We ran GGA-PBE on Sc2InAl3N6 (C2/m) and found that its formation energy from the elements is -0.97 eV atom⁻¹.
We ran GGA-PBEsol on TiReS2Se2 (P-6m2) and found that its N(E) within ~0.2 eV of EF is 0.568 states/eV per atom.
We ran PET-MAD-S 1.6 (machine-learned potential) on ZrTiPd2Sn2 (P-4m2) (at 6 GPa) (remark: without LO-TO splitting) and found that its highest phonon wavenumber at q = 0 (without LO–TO splitting) is 244 1/cm.
We ran PBE+D3(BJ) on alpha-BeI2 (Ibam) (uniaxially strained by +1.6% along [001]) and found that its ΔE vs. the undeformed cell is 0.757 meV/atom and its tension-positive uniaxial stress is 0.480 GPa.
When WV2MoO10 (P-4) is calculated with GGA-PBEsol, the volume per atom is 13.4 Å³ per atom.
When SnPbGe2 (P-4m2) (uniaxially strained by +1.5% along [100]) is calculated with SCAN, the volume per atom is 30.0 Å³ per atom.
We ran GGA-PBE on CsRbF2 (P4/mmm) and found that its me* is 0.46 m₀.
When MoTiAgAl6 (P2) (P = 7.5 GPa) is calculated with GGA-PBEsol, the N(E) within ~0.2 eV of EF is 0.677 states/eV per atom.
When Ga2AlPAs2 (Imm2) (uniaxially strained by -1.2% along [001]) is calculated with PET-OMat-S+D3(BJ) (machine-learned potential), the ΔE vs. the undeformed cell is 0.750 meV/atom and the tension-positive uniaxial stress is -0.877 GPa.
When 3R β-In2Se3 (+3% equibiaxial strain in (0001)) is calculated with PBE+D3(BJ), the N(E) within ~0.2 eV of EF is 0.123 states/eV per atom, the ΔE vs. the undeformed cell is 13.80 meV/atom and the mean biaxial stress (tension positive) is 2.974 GPa.
When HfMo2N3 (P-3m1) is calculated with PET-OMAD-S (machine-learned potential), the lowest zone-centre optic mode frequency (negative when imaginary) is 119.2 1/cm.
We ran PBEsol0 on Ca2ZrSnO6 (I4/m) (using the Ca2ZrTiO6 cell parameters) and found that its computed bandgap energy is 6.80 eV.
We ran vdW-DF on hexagonal BN (+1.5% equibiaxial strain in (0001)) and found that its me* is 0.53 m₀.
When Ta2NbC3 (Pmc21) (on the lattice of Ta2NbN3) is calculated with GGA-PBE, the computed bandgap energy is 0.00 eV.
We ran SevenNet-l3i5+D3(BJ) (machine-learned potential) on ordered Ge0.25Si0.75O2 (C2) and found that its volume per atom is 14.1 Å³ per atom.
We ran PET-MAD-S 1.6 (machine-learned potential) on Ta2NbN3 (Imm2) (uniaxially strained by -2.25% along [010]) and found that its ΔE vs. the undeformed cell is 11.56 meV/atom and its tension-positive uniaxial stress is -15.66 GPa.
When AuCu3Sn4 (P2/m) (P = 1.5 GPa) is calculated with SCAN, the N(E) within ~0.2 eV of EF is 0.316 states/eV per atom.
When cubic ReO3 (Pm-3m) (+1.5% equibiaxial strain in (110)) is calculated with WC (remark: doubtful), the N(E) within ~0.2 eV of EF is 0.223 states/eV per atom.
When β-GaAlO3 is calculated with PET-OMat-S (machine-learned potential), the volume per atom is 10.4 Å³ per atom.
When Si2GeC (Cm) (uniaxially strained by +1% along [010]) is calculated with MACE-MPA-0 (machine-learned potential) (remark: doubtful: it relaxed to a cell whose proportions differ from the given one's by over 8%), the ΔE vs. the undeformed cell is 0.454 meV/atom and the tension-positive uniaxial stress is 0.955 GPa.
We ran rSCAN on LaIn3 (Pm-3m) (remark: doubtful) and found that its Fermi-surface average of vF is 6.228 10⁵ m/s.
When Co2Ni2Pb3Sb9 (Cm) is calculated with GGA-PBE, the largest local spin magnetic moment μ_spin is 0.000 Bohr magnetons.
We ran RPBE on FePtNi2 (Pmm2) and found that its N(E) within ~0.4 eV of EF is 0.941 states/eV per atom, its spin polarisation in the vicinity of the Fermi level is -55.96 % and its largest local spin magnetic moment μ_spin is 3.148 Bohr magnetons.
We ran rigid-ion Morse (force field) on ordered Zr0.25Ti0.75O2 (P-4m2) (+2.4% equibiaxial strain in (001)) and found that its ΔE vs. the undeformed cell is 14.48 meV/atom and its mean biaxial stress (tension positive) is 7.717 GPa.
When VSnS4 (Cmmm) is calculated with MACE-MPA-0 (machine-learned potential), the formation energy from the elements is -0.42 eV atom⁻¹.
We ran GGA-PBE on ZrWGa6 (C2/m) (-1% biaxial strain in the (010) plane) and found that its first-shell W bond distance (max.) is 2.939 Å and its ε⊥ (normal to the (010) plane) is 0.846 %.
We ran GGA-PBEsol on Co2NI (P3m1) and found that its Fermi-surface average of vF is 1.884 10⁵ m/s and its spin polarisation in the vicinity of the Fermi level is -12.33 %.
When NaMgSb (P4/nmm) is calculated with SevenNet-l3i5 (machine-learned potential), the volume per atom is 27.8 Å³ per atom. Experiment gives it a volume of 27.57 Å³/atom (diffraction).
When ZrMoSeSTe2 (P3m1) is calculated with DFT-LDA (remark: doubtful: it includes the strain energy of another functional's geometry), the formation energy from the elements is -0.74 eV atom⁻¹.
We ran PET-OMat-S (machine-learned potential) on alpha-cristobalite GeO2 (+1.2% equibiaxial strain in (001)) (remark: without LO-TO splitting) and found that its highest phonon wavenumber at q = 0 (without LO–TO splitting) is 891 1/cm. As measured, unstrained GeO2 (rutile, P42/mnm) has a highest zone-centre phonon of 870 cm⁻¹ (single crystal, nonpolarized backscattering Raman).
We ran RPBE on Y2TaNbO8 (C2) (+3% uniaxial strain along [010]) and found that its computed bandgap energy is 3.72 eV.
When ordered MoSe1.25Te0.75 (P3m1) (+1.2% equibiaxial strain in (0001)) is calculated with PBE+D3(BJ), the cell parameter a is 3.394 Å, the c lattice constant is 25.95 Å, the crystal density is 7.449 g cm⁻³, the ⟨dNN⟩ is 2.584 Å, the min. Te–1NN distance is 2.707 Å and the first-shell Te bond distance (max.) is 2.707 Å.